Simulation summary

H5O2F (C2) by r²SCAN → net moment 0.00 μB/atom
orthorhombic TlF (Pbcm) by r2SCAN, averaged at 300 K → mean hole mass 2.61 mₑ
Al2SrAs2 (R-3m), temperature: 300, grain: 50 by Boltzmann equation in PET-MAD, on a structure that the potential relaxed and DFT didn't → mean lattice thermal conductivity at 300 K by the Boltzmann equation in a learned potential 12.26 W/(m K), lattice thermal conductivity in its best direction at 300 K by the Boltzmann equation in a learned potential 13.64 W/(m K), lattice thermal conductivity in its worst direction at 300 K by the Boltzmann equation in a learned potential 9.50 W/(m K), ratio of the best direction's lattice thermal conductivity to the worst's at 300 K by the Boltzmann equation in a learned potential 1.44, mean lattice thermal conductivity with one isotope of each element at 300 K by the Boltzmann equation in a learned potential 12.31 W/(m K), mean width of the phonons, as a share of their frequency, at 300 K by the Boltzmann equation in a learned potential 0.8 %
CrSiAs (C2/m) by r²SCAN → energy of formation -0.03 eV/atom
PtLu (Cmcm), wavelength: 633, thickness: 10 by PBEsol, from the optical spectrum → plasma energy of the free electrons 5.19 eV
RuZrSb (F-43m) by r2SCAN+rVV10 → energy of formation -0.65 eV/atom
CdAu2La2 (P4/mbm) by r²SCAN → volume 26.7 Å³/atom
SnMg2S4 (Cmmm) by r²SCAN → calculated Kane energy of the transition across the least direct gap 0.00 eV, calculated height of the onset of absorption above the band gap 0.46 eV
KGe7As8P3 (Pmc21) by HSE06 → calculated band gap 1.88 eV
HgSr2O2Cl2 (C2/m) by r²SCAN → density 5.13 g/cm³, energy above competing phases -28 meV/atom
YLi2S2 (P-3m1) by r2SCAN+rVV10 → density 3.18 g/cm³, energy above competing phases 77 meV/atom, cohesive energy 4.50 eV/atom, states at Fermi level 0.28 per eV per atom
hexagonal CdS by HSE06+D3 → calculated least direct gap 2.28 eV, density 4.89 g/cm³, energy above competing phases -379 meV/atom; vs lab value: band gap 2.5 eV (298 K), density 4.82 g/cm³ (greenockite, hexagonal)
Li3PS4 (R3m) by r²SCAN → volume 18.5 Å³/atom
MnRb2Cl4 (I4/mmm) by r2SCAN+rVV10 → largest atomic moment 4.37 μB, magnetisation 0.00 T, lead of parallel spins over the best other order -56 meV per magnetic atom; vs lab value: ordered moment 4.4 μB (tetragonal, for Mn, 4.2 K)
SnKSeCl (Pmn21) by HSE06 → calculated band gap 1.36 eV
HfCs2Cl6 (P-3m1) by HSE06 → calculated band gap 5.60 eV; vs lab value: HfCs2Cl6 (Fm-3m): optical gap 5.6 eV (powder, photoluminescence excitation maximum of the intrinsic 375 nm emission)
ThSn2O6 (C2/m) by r²SCAN → energy of formation -2.56 eV/atom
ScCuCs2I6 (Fm-3m) by r2SCAN+rVV10 → volume 37.9 Å³/atom
CaSnSiS4 (Pnma) by r2SCAN+rVV10 → calculated Kane energy of the transition across the least direct gap 0.06 eV
GaPtLi2 (F-43m) by isotropic Eliashberg theory in PBEsol → superconducting temperature by isotropic Eliashberg theory 0.3 K
Zr2VO9P (Aem2) by PBEsol → volume 13.9 Å³/atom
ordered Hf0.5Zr0.5Si (Amm2) by PBEsol → phonon-limited resistivity at 300 K along the best direction 10.72 μΩ cm, ratio of the highest to the lowest resistivity by direction 1.22, phonon-limited resistivity at 77 K by Ziman's formula 1.37 μΩ cm, rise of the phonon-limited resistivity with temperature at 300 K 0.40 % per K, Drude lifetime of the electrons at 300 K 29.2 fs, plasma energy in PBEsol 3.71 eV
CuLa2 (Cmcm) by r²SCAN → largest atomic moment 0.16 μB, magnetisation 0.05 T, size of the spin polarisation at Fermi level 6 %, lead of parallel spins over the best other order 100 meV per magnetic atom
AlHgS2 (C2/m) by r2SCAN+rVV10 → static permittivity 10.2